Calculated properties

| compound | space group | case | method | remark | result | experiment |
|---|---|---|---|---|---|---|
| Al4 S2 Se1 Te1 | P3m1, No. 156 | - | rVV10 | - | density 3.095 g/cm³; mean distance to the nearest neighbour 2.469 Å; lattice constant a 3.799 Å; lattice constant c 16.25 Å; mean distance from the Al site to its 4 nearest neighbours 2.501 Å | - |
| N8 Pb3 Si3 | R3, No. 146 | - | PBE | doubtful: the gap is so narrow that the bands may be inverted | hole mass (harmonic mean over directions) 1.354 m_e | - |
| TiSe₂ (titanium diselenide) | - | 2D sheet, biaxially strained in plane by +1% | PBEsol | - | work function 5.38 eV | - |
| Ir (iridium) | - | - | PBEsol | - | volume 14.1 Å³ per atom | volume 14.15 Å³/atom (diffraction) |
| O6 Pb2 Sn1 Zr1 | Pmm2, No. 25 | - | r²SCAN | - | volume 14.2 Å³ per atom | - |
| 1T-nickel ditelluride | P3̄m1, No. 164 | - | rev-vdW-DF2 | - | density of states within about 0.2 eV of the Fermi level 0.561 states/eV per atom; mean Fermi velocity 5.773 10⁵ m/s; Drude plasma energy (mean over directions) 5.245 eV; Drude plasma energy (in the basal plane) 5.346 eV; Drude plasma energy (along c) 5.035 eV; resistivity times mean free path, ρλ (mean over directions) 12.40 10⁻¹⁶ Ω m² | - |
| In1 O4 Sc1 Zn1 | R3m, No. 160 | -1.6% uniaxial strain parallel to [112̄0] | PBEsol | - | calculated band gap 1.77 eV | - |
| Hf1 Pt1 S4 | P2/m, No. 10 | ε = +3% along [100], all other strain components zero | PET-MAD-S 1.6+D3(BJ) (machine-learned potential) | - | energy relative to the unstrained cell 1.820 meV/atom; uniaxial stress, positive in tension 0.840 GPa | - |
| Mn2AuNiSb2 | P-62m | - | SCAN | - | calculated band gap 0.00 eV | - |
| Pt5 Ta3 W2 | P4/mmm, No. 123 | -1.5% biaxial strain parallel to (001) | TPSS | - | density of states within about 0.2 eV of the Fermi level 0.685 states/eV per atom | - |
| Fe2 Mn3 O18 V4 | P1̄, No. 2 | - | PBE+U | - | largest spin moment on one atom 4.200 μB | - |
| C2 Ge1 O6 | C222, No. 21 | - | PBE | - | volume 10.8 Å³ per atom | - |
| Cr1 Mo1 O6 | - | 2D sheet, biaxially strained in plane by +0.5% | r²SCAN | - | hole mass (harmonic mean over directions) 1.242 m_e | - |
| H1 I1 Li6 S2 | C2, No. 5 | +3% biaxial strain parallel to (001) | PBEsol | - | mean electron effective mass 0.46 electron masses | - |
| S4 Sn2 W1 Zr1 | P6̄m2, No. 187 | - | rev-vdW-DF2 | - | volume 22.1 Å³ per atom | - |
| Mo2 N4 W1 Zr1 | P2/m, No. 10 | - | PBE | - | calculated band gap 0.00 eV | - |
| cubic perovskite strontium hafnate | - | - | PBEsol+U | - | calculated smallest direct gap 3.891 eV | SrHfO3 (Pnma): band gap 6.1 eV (film, spectroscopic ellipsometry) |
| rutile germanium dioxide | P4₂/mnm, No. 136 | pressurized to 5 GPa | PBE | - | volume 9.5 Å³ per atom | GeO2 (P42/mnm) at ambient pressure: volume 9.21 Å³/atom (diffraction) |
| Al1 La2 O6 Y1 | P3m1, No. 156 | - | PBE | - | calculated smallest direct gap 2.965 eV | - |
| Nb3VO8 | Cmmm | - | revTPSS | - | density of states within about 0.4 eV of the Fermi level 0.430 states/eV per atom; spin polarisation near the Fermi level 32.81 %; largest spin moment on one atom 1.996 μB | - |
| As2 Ge1 O1 Si1 | Cc, No. 9 | -3.6% biaxial strain parallel to (100) | PBEsol | - | longest distance from As to its first shell of neighbours 2.461 Å; strain normal to the (100) plane 0.902 % | - |
| wurtzite gallium arsenide | - | +2.4% uniaxial strain parallel to [112̄0] | PBE | - | lowest optical phonon at the zone centre (negative if imaginary) 54.32 cm⁻¹ | - |
| Al5 Au4 Sn3 | P4̄2m, No. 111 | - | PBE | - | volume 21.2 Å³ per atom | - |
| TiO2 | P3221 | - | PBEsol | - | bulk modulus 36 GPa | TiO2 (rutile, P42/mnm): bulk modulus 211.5 GPa (adiabatic) |